DFT results

GaAs in P63/mmc, no. 194, external pressure of 4 GPa by GFN1-xTB (tight binding) => volume per atom 18.7 Å3/atom [experimental value: GaAs (F-43m) at ambient pressure: volume = 22.59 Å³/atom (diffraction)]